Simulation summary

* orthorhombic Ti-Mo-Ga compound Ti3Mo3Ga4 in No. 38, silicon-on-gallium substitution (site 3 of 3), 12.5% Si doping: PBEsol N(E) within ~0.4 eV of EF 0.465 states/eV per atom
* tetragonal InPS4 in No. 82: PBE cell length a 5.849 Å, lattice constant c 9.144 Å [experiment: a = 5.6 Å (tetragonal)]
* L12 Pd3Au: PBE elastic Debye temperature θD 250.1 K
* rhombohedral ordered PdSbTe0.25Se0.75 in No. 146: r2SCAN formation enthalpy -0.42 eV per atom
* rutile hafnium oxide, nitrogen-on-oxygen substitution, site fraction 1/16: PBEsol calculated largest gap near EF 2.715 eV, calculated E_gap (HOMO-LUMO) 0.647 eV [experiment: undoped HfO2 (monoclinic, P21/c): band gap = 5.7 eV]
* Co2AlPb2 in P-3m1: LDA lowest zone-center optical phonon frequency (negative if imaginary) 65.08 1/cm
* rhombohedral tin cadmium telluride (SnCdTe2) in No. 166, (11-20) face, 8.7 Å thick: WC (remark: doubtful: the gap is so narrow that the bands may be crossed or inverted) calculated direct band gap 0.545 eV
* orthorhombic La2OS2 in No. 62: PBEsol volume per atom 22.2 Å³/atom
* hexagonal bismuth tellurochloride (BiTeCl) in No. 186, ultrathin sheet, 2-layer-thick film: r²SCAN+D3(BJ) (remark: doubtful) ionization potential (IP) 7.09 eV
* (010) orthorhombic W-Mo compound W2Mo surface in No. 69, 4.5 Å thick: PBEsol nearest-neighbor distance averaged over all atoms 2.570 Å, slab thickness d between the centres of the outermost atoms 2.041 Å, shortest interatomic contact 2.557 Å
* hexagonal Li-Ba-Bi compound LiBaBi in No. 189, cadmium-on-lithium substitution, 16.7% Cd doping: LDA calculated E_gap (HOMO-LUMO) 0.000 eV
* L10 FePt in P4/mmm, (110) surface, 9.5 Å film: PBE net magnetization 1.70 Bohr magnetons per atom
* triclinic ordered Ge0.5Sn0.25Si0.25O2 in No. 1: PBEsol mixing energy relative to GeSiO4 and GeSnO4 in the C2 structure -2.735 meV per atom
* orthorhombic palladium monosilicide: PBE cell length a 5.621 Å, unit cell dimension b 3.465 Å, lattice constant c 6.201 Å, calculated density 7.397 g/cm^3, nearest-neighbor distance averaged over all atoms 2.459 Å, shortest interatomic contact 2.459 Å [experiment: a = 5.65, b = 3.4, c = 6.15 Å (powder, X-ray diffraction, on the paper's own axes), density = 7.693 g/cm³ (MnP type, X-ray density)]
* tetragonal palladium nickel germanide (PdNiGe) in No. 129: PBEsol volume per atom 13.3 Å³/atom
* ordered ZrS1.5Te0.375Se0.125, ultrathin sheet: PET-OMAD-S (machine-learned potential) enthalpy of mixing from the two-dimensional end members Zr2S3Se and Zr2S3Te of the same structure type 0.848 meV per atom